ordered W0.5Mo0.5Se2 [P-3m1], under 3 GPa pressure by LDA → volume per atom 18.9 A^3/atom
cadmium(II) sulfide [P63mc] by PET-OMat-S (machine-learned potential) → volume per atom 26.2 A^3/atom [measured: CdS (F-43m): volume 24.81 Å³/atom (diffraction)]
ordered Sn0.75Si0.25C [P-43m], (001) plane strained biaxially by +0.8% by SevenNet-l3i5 (machine-learned potential) → volume per atom 14.8 A^3/atom
ordered SnZr0.5Ti0.5O3 [P4mm] by MACE-MPA-0 (machine-learned potential) (remark: doubtful: it relaxed to a cell whose proportions differ from the given one's by over 8%) → volume per atom 15.0 A^3/atom
ordered HgS0.5Se0.5 [P3m1], (0001) plane strained biaxially by -2.4% by r²SCAN → volume per atom 27.2 A^3/atom
ordered W0.75Mo0.25Se3 [P4], under 1 GPa pressure by GFN1-xTB (tight binding) → volume per atom 25.5 A^3/atom
ZrRuN2 [R-3m], +1.5% axial strain in the [11-20] direction by optB88-vdW → volume per atom 10.8 A^3/atom
1T-SnSe2 [P-3m1], -1% uniaxial strain along [1-100] by rev-vdW-DF2 → volume per atom 26.8 A^3/atom [measured: unstrained SnSe2 (P-3m1): volume 25.73 Å³/atom (diffraction)]
ordered Al0.5Ga0.5P [P-4m2], -2.25% axial strain in the [110] direction by PBE → volume per atom 20.7 A^3/atom
MnFe2Ni9 [Cmmm], (001) plane strained biaxially by -0.8% by MEAM (force field) → volume per atom 11.2 A^3/atom
ordered SnS0.5Se0.5 [Pmm2], -0.5% axial strain in the [010] direction by PET-OMat-S (machine-learned potential) → volume per atom 26.7 A^3/atom
Mg2STe [P3m1] by SevenNet-0 (machine-learned potential) → volume per atom 28.4 A^3/atom
LuCr4Al8 [I4/mmm] by PBE → volume per atom 15.3 A^3/atom
PbIrPAs [P3m1] by r²SCAN → volume per atom 25.1 A^3/atom
Hf2ZrV2O10 [R3m] by r²SCAN → volume per atom 10.0 A^3/atom
La2Lu2N3F3 [Pm] by r²SCAN → volume per atom 15.8 A^3/atom
NiAl [C2/m], +1% biaxial strain in the (010) plane by PET-MAD-S 1.6 (machine-learned potential) → volume per atom 12.3 A^3/atom [measured: unstrained NiAl (Pm-3m): volume 11.96 Å³/atom (diffraction)]
ordered Sc0.25Ga0.25Al0.5N [P-42m] by revPBE → volume per atom 12.0 A^3/atom
MgBe2N2 [P-3m1] by r2SCAN+D4 → volume per atom 7.5 A^3/atom [measured: volume 7.70 Å³/atom (diffraction)]
ordered MgGe0.5Si0.5N2 [Pc], +2% axial strain in the [100] direction by LDA → volume per atom 11.1 A^3/atom
CrCoB2 [Pmn21] by SevenNet-l3i5 (machine-learned potential) → volume per atom 8.2 A^3/atom
KBe2BO3F2 [R-3c], +2.4% axial strain in the [0001] direction by r²SCAN → volume per atom 11.8 A^3/atom [measured: unstrained KBe2BO3F2 (R-3c): volume 11.75 Å³/atom (291 K, diffraction)]
InGaAsSb [Pmm2] by PBEsol → volume per atom 28.4 A^3/atom
ordered Mg0.5Cd0.5Se [P3m1] by PET-OMAD-S (machine-learned potential) → volume per atom 27.2 A^3/atom
ordered Sn0.25Si0.25Ge0.5 [P3m1], P3m1 ordered phase, 33% dissimilar pairs by PBE → volume per atom 25.8 A^3/atom
Sn2HgSeTe2 [P3m1] by AM05 → volume per atom 28.2 A^3/atom
ordered SrZr0.5Ti0.5O3 [I4/m] by rigid-ion Morse (force field) → volume per atom 13.1 A^3/atom
CdHg2Se3 [Cm] by Stillinger-Weber (force field) → volume per atom 28.0 A^3/atom
ordered TaMoGe0.5Si3.5 [P4mm] by PET-MAD-S 1.6 (machine-learned potential) → volume per atom 13.9 A^3/atom
CaMnO2 [C2/m] by rigid-ion Morse (force field) → volume per atom 12.3 A^3/atom
ZrMoMn2Ru4 [R-3m], -1.5% biaxial strain in the (0001) plane by PET-OMat-S (machine-learned potential) → volume per atom 14.8 A^3/atom
HfNbTi2Si4 [Pmmm] by PET-MAD-S 1.6 (machine-learned potential) → volume per atom 15.6 A^3/atom